According to r2SCAN meta-GGA, orthorhombic B₄Ta₃ in Immm (remark: without LO-TO splitting) has a maximum zone-center phonon frequency (no LO-TO splitting) of 775 cm-1. At the HSE06+D3(BJ) level, triclinic Br₄ClGa₂I in P1 shows a cell volume per atom of 27.6 Å^3/atom. According to DFT (PBEsol), rhombohedral As₃Ga₄InP₂ in R3m has a softest optical mode frequency at q = 0 (negative if unstable) of 40.99 cm-1. At the DFT (PBEsol) level, GaAl3N4 in R-3m (+1.5% uniaxial strain along [1-100]) shows a computed VBM–CBM gap of 2.90 eV. Experimentally, Al0.75Ga0.25N (alloy, wurtzite, P63mc) has a band gap of 5.25 eV (film, 300 K, deep-UV photoluminescence).